First-principles data

compound	symmetry	theory	result	experimental value
BaSn2O5	#65	a calculation of effective masses (r²SCAN on HSE06's structure, without spin-orbit coupling)	mean hole mass 4.04 mₑ; density-of-states mass of the electrons 0.22 mₑ; electron mass in the lightest direction 0.20 mₑ; electron mass in the heaviest direction 0.25 mₑ; electrons' distance to the next band at their edge 3.39 eV; density-of-states mass of the holes 7.53 mₑ	-
La2GeI2	#164	r²SCAN+rVV10, averaged at 300 K	mean hole mass 1.26 mₑ	-
AgZn2InTe4	#31	r²SCAN+rVV10, averaged at 300 K	mean hole mass 0.69 mₑ	-
Hg2GeSe4	#121	r²SCAN+rVV10, averaged at 300 K	mean hole mass 0.70 mₑ	-
Rb2PdS2	#71	r²SCAN+rVV10, averaged at 300 K	mean hole mass 1.50 mₑ	-
zinc aluminate spinel	-	a calculation of effective masses (r²SCAN on HSE06's structure, without spin-orbit coupling)	mean hole mass 1.84 mₑ; density-of-states mass of the electrons 0.37 mₑ; electron mass in the lightest direction 0.38 mₑ; electron mass in the heaviest direction 0.38 mₑ; electrons' distance to the next band at their edge 3.42 eV; density-of-states mass of the holes 7.91 mₑ	-
Ac2MgO4	#64	PBEsol, averaged at 300 K	mean hole mass 1.75 mₑ	-
SrZn2O3	#71	r²SCAN, averaged at 300 K	mean hole mass 1.18 mₑ	-
monocalcium aluminate	#11	a calculation of effective masses (r²SCAN on HSE06's structure, without spin-orbit coupling)	mean hole mass 1.27 mₑ; density-of-states mass of the electrons 3.08 mₑ; electron mass in the lightest direction 0.96 mₑ; electron mass in the heaviest direction 10.55 mₑ; electrons' distance to the next band at their edge 1.15 eV; density-of-states mass of the holes 3.01 mₑ	-
thallium(I) oxide	#166	a calculation of effective masses (r²SCAN on HSE06+D3's structure, without spin-orbit coupling)	mean hole mass 0.42 mₑ; density-of-states mass of the electrons 0.80 mₑ; electron mass in the lightest direction 0.15 mₑ; electron mass in the heaviest direction 0.20 mₑ; electrons' distance to the next band at their edge 0.24 eV; density-of-states mass of the holes 4.67 mₑ	-
BaYAgSe3	#63	r²SCAN+rVV10, averaged at 300 K	mean hole mass 0.65 mₑ	-
indium monoselenide	#12	r²SCAN+rVV10, averaged at 300 K	mean hole mass 0.78 mₑ	InSe (gamma-rhombohedral, R3m): hole mass 0.17 m_e (along c, quoted measured value from earlier work)
α-Hg3S2Cl2	#199	r²SCAN+rVV10, averaged at 300 K	mean hole mass 2.38 mₑ	-
TlSeH	#11	r²SCAN, averaged at 300 K	mean hole mass 0.41 mₑ	-
CaLuON	#123	a calculation of effective masses (r²SCAN on HSE06's structure, without spin-orbit coupling)	mean hole mass 0.36 mₑ; density-of-states mass of the electrons 0.38 mₑ; electron mass in the lightest direction 0.19 mₑ; electron mass in the heaviest direction 1.42 mₑ; electrons' distance to the next band at their edge 2.38 eV; density-of-states mass of the holes 0.90 mₑ	-
Tl2CuScCl6	Fm-3m	r²SCAN, averaged at 300 K	mean hole mass 2.309 mₑ	-
CdGaPS	#9	a calculation of effective masses (r²SCAN on HSE06's structure, without spin-orbit coupling)	mean hole mass 0.79 mₑ; density-of-states mass of the electrons 0.14 mₑ; electron mass in the lightest direction 0.13 mₑ; electron mass in the heaviest direction 0.16 mₑ; electrons' distance to the next band at their edge 1.06 eV; density-of-states mass of the holes 1.54 mₑ	-
ScTeBr	#11	r²SCAN+D4, averaged at 300 K	mean hole mass 0.56 mₑ	-
ThAgAsO	#129	a calculation of effective masses (r²SCAN on HSE06's structure, without spin-orbit coupling)	mean hole mass 0.23 mₑ; density-of-states mass of the electrons 0.29 mₑ; electron mass in the lightest direction 0.16 mₑ; electron mass in the heaviest direction 1.10 mₑ; electrons' distance to the next band at their edge 0.81 eV; density-of-states mass of the holes 0.50 mₑ	-
WO3	I4mm	r²SCAN+D4, averaged at 300 K	mean hole mass 1.57 mₑ	-
NaNbO2	#194	a calculation of effective masses (r²SCAN on HSE06's structure, without spin-orbit coupling)	mean hole mass 0.72 mₑ; density-of-states mass of the electrons 4.19 mₑ; electron mass in the lightest direction 1.09 mₑ; electron mass in the heaviest direction 1.64 mₑ; electrons' distance to the next band at their edge 0.37 eV; density-of-states mass of the holes 0.74 mₑ	-
TlSbO3	#163	r²SCAN, averaged at 300 K	mean hole mass 0.87 mₑ	-
Cs2AuScI6	#225	r²SCAN+rVV10, averaged at 300 K	mean hole mass 0.60 mₑ	-
BaMn2P2	#139	r²SCAN+rVV10, averaged at 300 K	mean hole mass 1.10 mₑ	-
NaSnI3	Imm2	r²SCAN+rVV10, averaged at 300 K	mean hole mass 0.45 mₑ	-
tetragonal strontium magnesium tungstate	-	a calculation of effective masses (r²SCAN on HSE06's structure, without spin-orbit coupling)	mean hole mass 2.21 mₑ; density-of-states mass of the electrons 3.06 mₑ; electron mass in the lightest direction 0.91 mₑ; electron mass in the heaviest direction 1.69 mₑ; electrons' distance to the next band at their edge 1.06 eV; density-of-states mass of the holes 8.34 mₑ	-
bismuth bromide	#63	r²SCAN+D4, averaged at 300 K	mean hole mass 1.49 mₑ	-
indium(I) chloride	#63	r²SCAN, averaged at 300 K	mean hole mass 0.37 mₑ	-
cubic strontium germanate	-	a calculation of effective masses (r²SCAN on HSE06's structure, without spin-orbit coupling)	mean hole mass 1.71 mₑ; density-of-states mass of the electrons 0.19 mₑ; electron mass in the lightest direction 0.19 mₑ; electron mass in the heaviest direction 0.19 mₑ; electrons' distance to the next band at their edge 5.00 eV; density-of-states mass of the holes 4.73 mₑ	-
ReAlSi	#44	r²SCAN, averaged at 300 K	mean hole mass 0.31 mₑ	-
Pb3Ti2O7	#44	r²SCAN, averaged at 300 K	mean hole mass 0.86 mₑ	-
ScSI	#59	r²SCAN, averaged at 300 K	mean hole mass 0.48 mₑ	-